Computed values

When layered alpha-lithium aluminate (+0.5% biaxial strain in the (0001) plane) is calculated with HSE06@PBE, the calculated smallest direct gap is 8.315 eV.
When ScCu$_2$InO$_4$ (C2/m) (-1% biaxial strain in the (001) plane) is calculated with DFT-LDA, the calculated smallest direct gap is 1.456 eV.
When ZrTiSn$_2$S$_8$ (C2/m) (-1.2% biaxial strain in the (001) plane) is calculated with GGA-PBEsol (remark: doubtful: the gap is so narrow that the bands may be crossed or inverted), the calculated smallest direct gap is 0.110 eV.
We ran GW (G₀W₀@PBE) on Al2AsSb (Pmn21) (-3% uniaxial strain along [010]) and found that its calculated smallest direct gap is 1.441 eV.
When an ultrathin sheet of NaSbSeTe (-1.2% uniaxial strain along a shortest lattice vector) is calculated with PW91, the calculated smallest direct gap is 0.441 eV.
When ScGaAl$_2$N$_4$ (Pm) is calculated with HSE06 hybrid DFT, the calculated smallest direct gap is 4.507 eV.
We ran r2SCAN meta-GGA on Pb$_2$STe (P4/nmm) (at 1.5 GPa) and found that its calculated smallest direct gap is 0.478 eV.
We ran r2SCAN meta-GGA on Cd$_2$SSe (R-3m) and found that its calculated smallest direct gap is 0.344 eV.
When GaP (gallium phosphide) (R-3m) (-0.75% biaxial strain in the (0001) plane) is calculated with GW (G₀W₀@PBE), the calculated smallest direct gap is 1.877 eV. Experiment gives unstrained GaP (F-43m) a smallest direct gap of 2.9 eV.
We ran HSE06@PBE on ringwoodite (magnesium orthosilicate) (-2.4% uniaxial strain along [110], other dimensions held) and found that its calculated smallest direct gap is 7.157 eV. As measured, unstrained Mg2SiO4 (forsterite, Pnma) has a band gap of 7.8 eV.
When TaVO$_5$ (P2/m) is calculated with DFT-LDA, the calculated smallest direct gap is 1.502 eV.
We ran WC on Ba$_2$ZrPbO$_6$ (Fm-3m) and found that its calculated smallest direct gap is 2.299 eV.
When NaNbS$_2$ (P6$_3$/mmc) (+3% biaxial strain in the (11-20) plane) is calculated with GGA-PBEsol, the calculated smallest direct gap is 1.200 eV.
We ran PBE0@PBE on CsLiWO$_4$ (cesium lithium tungstate) (F-43m) and found that its calculated smallest direct gap is 6.703 eV.
When Sr3HfTi2O9 (P4/mmm) (at 2.5 GPa) is calculated with HSEsol, the calculated smallest direct gap is 3.581 eV.
When Mg$_2$PBr (P-6m2) is calculated with GGA-PBEsol, the calculated smallest direct gap is 0.777 eV.
We ran DFT-LDA on PdSe$_2$O$_5$ (C2/c) (-3% biaxial strain in the (010) plane) and found that its calculated smallest direct gap is 0.635 eV.
We ran HSE06 hybrid DFT on ZnGeSi₂O₇ (C2) and found that its calculated smallest direct gap is 5.655 eV.
When BaLiTeF (P4/nmm) (-2.4% biaxial strain in the (110) plane) is calculated with PBE0@PBE, the calculated smallest direct gap is 4.019 eV.
We ran HSE06@PBE on MoSTe (P63mc) and found that its calculated smallest direct gap is 1.857 eV.
When Ga$_2$SeS (R3m) is calculated with GW (G₀W₀@PBE), the calculated smallest direct gap is 2.062 eV.
We ran PW91 on AlN (aluminum nitride) (P-6m2) and found that its calculated smallest direct gap is 1.653 eV. As measured, AlN (F-43m) has a smallest direct gap of 5.93 eV (film, spectroscopic ellipsometry).
We ran GW (G₀W₀@PBE) on Mg$_2$CdZnO$_4$ (P3m1) and found that its calculated smallest direct gap is 2.071 eV.
When BaWO4 (I41/amd) is calculated with r2SCAN meta-GGA, the calculated smallest direct gap is 4.956 eV.
We ran GGA-PBEsol on GaSc$_2$N$_3$ (P-3m1) and found that its calculated smallest direct gap is 1.955 eV.
We ran GW (G₀W₀@PBE) on argutite (germanium dioxide) and found that its calculated smallest direct gap is 3.054 eV. Measurements on it find a band gap of 4.68 eV (rutile, 10 K, optical absorption).
We ran mBJ on LuNbO$_4$ (lutetium niobate) (P-4m2) (at 8 GPa) and found that its calculated smallest direct gap is 2.591 eV.
When AgO$_4$I (I-42m) (+2% biaxial strain in the (001) plane, other dimensions held) is calculated with HSE06+D3(BJ), the calculated smallest direct gap is 2.439 eV.
When ScGaN$_2$ (P-4m2) is calculated with DFT-LDA, the calculated smallest direct gap is 2.779 eV.
When BiAsSe$_2$Te (R3m) (on the lattice of BiSbSe2Te) is calculated with GLLB-SC, the calculated smallest direct gap is 0.903 eV.
We ran PBEsol+D3(BJ) on alpha-quartz silica (+2% biaxial strain in the (0001) plane) and found that its calculated smallest direct gap is 5.940 eV. Experiment gives unstrained SiO2 (P42/mnm) an optical gap of 8.75 eV (single crystal, 290 K, optical absorption threshold).
When SnGe2N4 (Pm) (-2.25% uniaxial strain along [100], other dimensions held) is calculated with GGA-PBE, the calculated smallest direct gap is 0.985 eV.